{"compound": "CaZrO2F2", "space_group": "No. 160", "method": "PBEsol", "electron effective mass [m₀]": 1.65}
{"compound": "cubic SrTiO3", "space_group": "Pm-3m", "method": "PBE", "electron effective mass [m₀]": 0.54, "experiment": "electron mass = 1.5 mₑ (a cyclotron mass, at a low temperature, by quantum oscillations, on electron-doped single crystals)"}